Computed values

| Compound | Space group | Case | Method | Remark | Result | observed |
|---|---|---|---|---|---|---|
| (010) Sc2Se3 surface | #11 | 3.8 Å film | HSE06 | - | surface energy 0.43 J/m2 | - |
| Ta6SnPb | #210 | - | SevenNet-0 (machine-learned potential) | - | volume 19.1 Å³/atom | - |
| (010) AgCuNiSn surface | #11 | 6.5 Å film | HSE06 | - | calculated band gap 0.00 eV | - |
| (10-10) MgYRh surface | #189 | 12.5 Å film | PET-OMAD-S (machine-learned potential) | - | surface energy 1.20 J/m2 | - |
| ordered HgAl1.5Ga0.5Se2Te2 | #5 | - | GAM | doubtful: it includes the strain energy of another functional's geometry | energy of formation -0.15 eV/atom | - |
| θ-TaN | #187 | Rh_Ta defect, 1 in 18 | LDA | - | density of states within about 0.4 eV of the Fermi level 0.118 states/eV per atom | - |
| TaMoReSe6 | Cm | sheet, 1 layer | BEEF-vdW | - | cleavage energy 0.23 J/m2 | - |
| Ta4W3Mo4 | #12 | Ta_Mo (q = 0) defect (next to 3 Mo, 2 Ta and 3 W), 44-atom cell, from the pure elements | rev-vdW-DF2 | doubtful: it includes the strain energy of another functional's geometry | defect formation energy -0.12 eV | - |
| Sr2FeTaO6 | #225 | F_O defect, 1 in 24 | HSE06 | not the ground state | net spin moment of the cell 19 μB | - |
| ordered Cd0.25Hg0.25Zn0.5Se0.625S0.375 | #6 | - | PBEsol | - | density 5.939 g/cm³; mean distance to the nearest neighbour 2.440 Å; lattice constant a 7.040 Å; lattice constant b 4.066 Å; lattice constant c 13.67 Å; β of the conventional cell 99.91 ° | - |
| (100) CaZnGa3 surface | #119 | 8.3 Å film | LDA | - | work function 4.01 eV | - |
| CsAlSe2 | #40 | - | HSE06 | - | lattice constant a 6.135 Å; lattice constant b 13.18 Å; lattice constant c 7.819 Å; density 3.340 g/cm³; mean distance to the nearest neighbour 2.713 Å; shortest distance between two atoms 2.388 Å | - |
| ordered AgBr0.75I0.25 | #121 | V_Ag (q = 0) defect, 32-atom cell | HSE06 | - | calculated widest gap near the Fermi level 2.563 eV; calculated gap between filled and empty levels 0.000 eV | undoped AgBr0.75I0.25 (alloy, Fm-3m): band gap = 2.45 eV (4.2 K, analysis of the indirect optical absorption edge) |
| ordered W0.75Mo0.25S0.75Te1.25 | #1 | V_Te (q = 0) defect (site 1 of 5), 24-atom cell, from the pure elements | MACE-MPA-0 (machine-learned potential) | doubtful: it includes the strain energy of another functional's geometry | defect formation energy 1.26 eV | - |
| (001) KLiO surface | #64 | 6.4 Å film | HSEsol | - | calculated band gap 3.05 eV | - |
| BiAsSe | #62 | - | SevenNet-0 (machine-learned potential) | - | energy of formation -0.16 eV/atom | - |
| trirutile Cr2WO6 | - | - | PBEsol | not the ground state | density of states within about 0.4 eV of the Fermi level 0.222 states/eV per atom; spin polarisation near the Fermi level 67.28 %; largest spin moment on one atom 2.416 μB | ordered moment = 2.14 μB (for Cr, 4.2 K) |
| MgLa2CoC | P4/mmm | Al substituting for Co, 1 in 6 | AM05 | - | density of states within about 0.4 eV of the Fermi level 0.711 states/eV per atom | - |
| MgSc2SnO6 | #164 | - | rigid-ion Morse (force field) | - | elastic constant C44 15.76 GPa; Poisson's ratio (Hill average) 0.420; longitudinal speed of sound in a polycrystal 6.573 km/s; transverse speed of sound in a polycrystal 2.437 km/s; elastic Debye temperature 353.7 K | - |
| Cs6Pt3CP5 | P1 | far pair | r²SCAN | - | lattice constant a 9.254 Å; lattice constant b 10.28 Å; lattice constant c 10.29 Å; shortest distance between the two C atoms 5.135 Å | - |
| ordered Ba0.5Sr0.5Cd2 | #216 | - | rMS-RPBEl | doubtful: it includes the strain energy of another functional's geometry | energy of formation -0.30 eV/atom | - |
| ordered Sr0.5Ca0.5Ag | - | (110) film, about 11 Å thick | PBEsol | - | density of states within about 0.2 eV of the Fermi level 0.724 states/eV per atom | - |
| CuRuBr6 | C2/m | sheet, 2 layers | rVV10 | - | cleavage energy 0.39 J/m2 | - |
| wurtzite GaAs | - | Pt_Ga defect, 6.25% Pt | HSE06 | - | calculated widest gap near the Fermi level 0.442 eV; calculated gap between filled and empty levels 0.000 eV | undoped GaAs (F-43m): band gap = 1.4 eV (300 K) |
| Ba3V2O8 | #166 | P_O defect (5-fold site), 12.5% P | r2SCAN0 | doubtful | calculated widest gap near the Fermi level 2.106 eV | undoped Ba3V2O8 (rhombohedral, R-3m): optical gap = 4.0 eV (fundamental absorption boundary, optical absorption) |
| Sn3Ge2Si7 | #156 | Ga_Sn defect (site 3 of 3), 1 in 9 | SCAN+rVV10 | doubtful: it includes the strain energy of another functional's geometry | substitution energy -0.19 eV | - |
| Rh2CoAl3 | P4/mmm | - | r²SCAN | - | lowest optical phonon at the zone centre (negative if imaginary) 127.5 cm⁻¹ | - |
| NbMo2S5Se | Cm | - | N12 | - | density of states within about 0.2 eV of the Fermi level 0.328 states/eV per atom | - |
| BSeS | #2 | - | DD-RSH-CAM | - | calculated widest gap near the Fermi level 3.362 eV; calculated gap between filled and empty levels 3.362 eV | - |
| PdPtSb2 | P-3m1 | - | PBEsol | - | density of states within about 0.4 eV of the Fermi level 0.505 states/eV per atom | - |
| RuRh2Pd | #166 | - | HSE06 | - | calculated band gap 0.00 eV | - |
| Sr2NiCuP2 | P-6m2 | (11-20) surface, 7.9 Å film | PET-OMat-S (machine-learned potential) | - | surface energy 0.90 J/m2 | - |